Computed values

| compound | symmetry | system | functional | remark | result | experiment |
|---|---|---|---|---|---|---|
| W2MoCrC4 | Pmm2, #25 | Re atom occupying a W lattice site (site 1 of 2), 25% Re doping | SCAN | - | density of states within about 0.4 eV of the Fermi level 0.190 states/eV per atom | - |
| PbSbAsO6 | P312, #149 | - | MS2 | doubtful: it includes the strain energy of another functional's geometry | energy of mixing from PbAs2O6 and PbSb2O6 in the P-31m structure 13.32 meV/atom | - |
| ordered AlP0.5As0.5 | Pmn2_1, #31 | - | GGA-PBEsol | doubtful | mean electronic relative permittivity 8.902; long-wavelength refractive index (mean over directions) 2.984 | - |
| ordered CdS0.5Se0.5 | R3m, #160 | neutral S antisite on the Se site, 28 atoms/cell | HSE06@PBE | - | calculated widest gap near the Fermi level 1.580 eV; calculated gap between filled and empty levels 1.580 eV | - |
| PtNi5 | Pmmm, #47 | (110) face, 4.2 Å thick | GGA-PBE | - | work function 5.14 eV | - |
| Zn3S2Se | Imm2 | (010) surface, 11.6 Å film | HSE06@PBE | - | calculated smallest direct gap 3.039 eV | - |
| ordered AlP0.4As0.6 | Imm2, #44 | (100) face, 7.9 Å thick | PW91 | - | calculated band gap 1.27 eV | - |
| Ti2GeSi3 | C2 | - | optB88-vdW | - | density of states within about 0.4 eV of the Fermi level 0.363 states/eV per atom | - |
| ZrBeSi | P6_3/mmc, #194 | (11-20) face, 7.4 Å thick | GGA-PBEsol | - | surface energy 2.54 J/m² | - |
| Cs3RbBr2I2 | R-3m | Te substituting for I, 1 in 8 | GGA-PBEsol | - | substitution energy 2.85 eV | - |
| InAl3C3 | P-6m2, #187 | Pb atom occupying an In lattice site, sublattice concentration 1/4 | GGA-PBE | - | density of states within about 0.4 eV of the Fermi level 0.285 states/eV per atom | - |
| NbAsO5 | P4/nmm, #129 | - | GGA-PBE | - | formation energy -1.89 eV per atom | - |
| 3C-SiC | - | (110) face, slab thickness 10.8 Å, H-passivated | HSE06@PBE | - | calculated band gap 2.76 eV | bulk SiC (3C, F-43m): band gap 2.36 eV (300 K) |
| Zn3SSe2 | P3m1, #156 | - | r²SCAN | - | lattice constant a 3.942 Å; lattice constant c 9.652 Å | - |
| ordered Sb2S1.5Te1.5 | Cm, #8 | (010) face, 4.1 Å thick | GGA-PBEsol | - | ionization energy 5.06 eV | - |
| MgSnN2 | P3m1, #156 | (11-20) face, 3.4 Å thick | PET-OMAD-S (machine-learned potential) | - | surface energy 1.25 J/m² | - |
| Hg3In | Pmmn, #59 | (100) face, 11.4 Å thick | GGA-PBE | - | surface energy 0.15 J/m² | - |
| ordered Ta0.5Nb0.5N | Imm2, #44 | - | LDA | - | bulk modulus 368 GPa | - |
| CaSi | - | (100) slab, roughly 11 Å in thickness, outermost Ca sites occupied by Y | LDA | - | density of states within about 0.2 eV of the Fermi level 0.737 states/eV per atom | - |
| Li4Mn3FeAs4O16 | Pm | - | GGA-PBE | not the ground state | density 4.024 g/cm³; mean distance to the nearest neighbour 1.838 Å; lattice constant a 4.963 Å; lattice constant b 6.189 Å; lattice constant c 10.80 Å; β of the conventional cell 90.03 ° | - |
| Ca2Si3C | R32, #155 | - | GGA-PBE | - | lattice constant a 8.359 Å; lattice constant c 10.67 Å | - |
| ordered Sc0.5In0.5N | R-3m, #166 | - | PET-MAD-S 1.6 (machine-learned potential) | - | shear modulus (Hill average) 114.2 GPa; Young's modulus (Hill average) 286.4 GPa; elastic constant C11 384.5 GPa; elastic constant C12 109.3 GPa; elastic constant C13 94.78 GPa; elastic constant C33 375.3 GPa | - |
| BaCO3 | Pnma, #62 | (001) face, 4.4 Å thick | HSE06@PBE | - | calculated band gap 5.06 eV | - |
| ordered W0.5Mo0.5S2 | P-3m1, #164 | neutral Mo antisite on the W site, 48 atoms/cell | GGA-PBE | - | calculated widest gap near the Fermi level 0.773 eV; calculated gap between filled and empty levels 0.773 eV | undoped W0.5Mo0.5S2 (alloy, P63/mmc): band gap 1.4 eV (photoluminescence at ambient conditions) |